NaLaCdCl6 in P-31c by r²SCAN → r2SCAN gap without the coupling 4.92 eV
Cs2TlInCl6 in Fm-3m by r²SCAN → r2SCAN gap without the coupling 2.79 eV
kieserite-type MgSeO4·H2O in C2/c by r²SCAN → r2SCAN gap without the coupling 4.56 eV
SrPbS2 in P4/mmm by r²SCAN → r2SCAN gap without the coupling 1.16 eV
Cs2HgZn2H6 in P-1 by r²SCAN → r2SCAN gap without the coupling 2.94 eV
La2Te2S in Ibam by r²SCAN → r2SCAN gap without the coupling 0.55 eV
Cs2H2Te in C2/c by r²SCAN → r2SCAN gap without the coupling 3.11 eV
CdIn2I2Br2 in C2/m by r²SCAN → r2SCAN gap without the coupling 1.91 eV
LiTl2ScF6 in Fm-3m by r²SCAN → r2SCAN gap without the coupling 4.87 eV
La2ScGaO6 in P21/c by r²SCAN → r2SCAN gap without the coupling 4.85 eV
La3CuGeS7 in P63 by r²SCAN → r2SCAN gap without the coupling 2.07 eV; vs expt.: band gap = 2.57 eV
K3InF6 in Pn-3 by r²SCAN → r2SCAN gap without the coupling 6.31 eV